First-principles data

crystal & symmetry & system & functional & remark & result & measured \\
\hline
Nb2V3Al & R-3m & -1.2% biaxial strain in the (11-20) plane & LDA & - & electronic density of states near the Fermi level (within about 0.2 eV) 1.060 states/eV per atom & - \\
CdZrO$_{3}$ & Pnma & - & r2SCAN & without LO-TO splitting & top zone-centre optical mode 753 1/cm & - \\
2H-WS$_{2}$ & - & biaxially strained by -0.75% in the (0001) plane & HSE06+D3(BJ) & - & calculated minimum direct band gap 2.368 eV & unstrained WS2 (P63/mmc): smallest direct gap = 2.0 eV (300 K, A exciton transition energy, exciton binding not added) \\
Mg$_{4}$IrPtSi$_{2}$ & P$\bar{6}$m2 & same cell size and shape as Mg$_{4}$IrPtAl$_{2}$ & HSE06 & - & electronic density of states near the Fermi level (within about 0.2 eV) 0.123 states/eV per atom & - \\
anti-NiAs-type NbN & - & - & HSE12 & - & electronic density of states near the Fermi level (within about 0.2 eV) 0.111 states/eV per atom & - \\
Ti$_{6}$Ga$_{2}$P & P$\bar{6}$2m & - & PET-OMat-S (machine-learned potential) & - & E$_{form}$ -0.7 eV atom⁻¹ & - \\
Hf2Pd & I4/mmm & - & PBEsol & - & cell volume per atom 19 Å³/atom & volume = 19.48 Å³/atom (diffraction) \\
Mg$_{2}$In & I4/mmm & - & PBEsol & doubtful & electronic density of states near the Fermi level (within about 0.2 eV) 0.379 states/eV per atom & - \\